DFT-PBE predicts that Bi2O3 (space group Iba2) (compare: structure) has a volume per atom (PBE) of 20.23 Å3/atom and a PBE formation energy of -1.170 eV per atom. When Bi2O3 (P-421c) is measured, the volume is 16.88 Å³/atom (diffraction). When Bi2O3 (P21/c) is measured, the formation enthalpy is -570.7 kJ/mol (298 K, Kubaschewski thermochemical tables). DFT-r2SCAN predicts that Mn3Li2Cl2F8 (space group Cm) has an E_form of -2.64 eV per atom. DFT-r2SCAN gives Sn4Ru9Ti7 (space group I-4) an E_form of -0.62 eV per atom. RPBE predicts that rhombohedral LaGaO3 (space group R-3c) (compare: mixture) has a bandgap computed using the RPBE functional of 3.17 eV. Experimentally, LaGaO3 (orthorhombic perovskite, Pnma) has a band gap of 4.4 eV. RPBE against the same mixture gives Pb2HfTiO6 (space group R3m) (compare: mixture) an energy above the competing-phase mixture (RPBE) of 43 meV per atom. DFT-r2SCAN gives La3NSe3 (space group Pnma) a volume per atom of 26.9 Å3/atom. DFT-r2SCAN gives HoAu2Si2 (space group I4/mmm) a calculated density of 11.23 g/cm3, a formation energy with respect to competing phases of 11 meV per atom and a DOS at the Fermi level of 0.23 per eV per atom. DFT-r2SCAN predicts that AuP (space group Imma) has a volume per atom of 22.8 Å3/atom.